First-principles data

Calculations on cubic WO3 (+0.75% biaxial strain parallel to (001)) with BLYP yield a volume of 15 Å³/atom. When unstrained WO3 (P21/c) is measured, the volume is 13.22 Å³/atom (diffraction).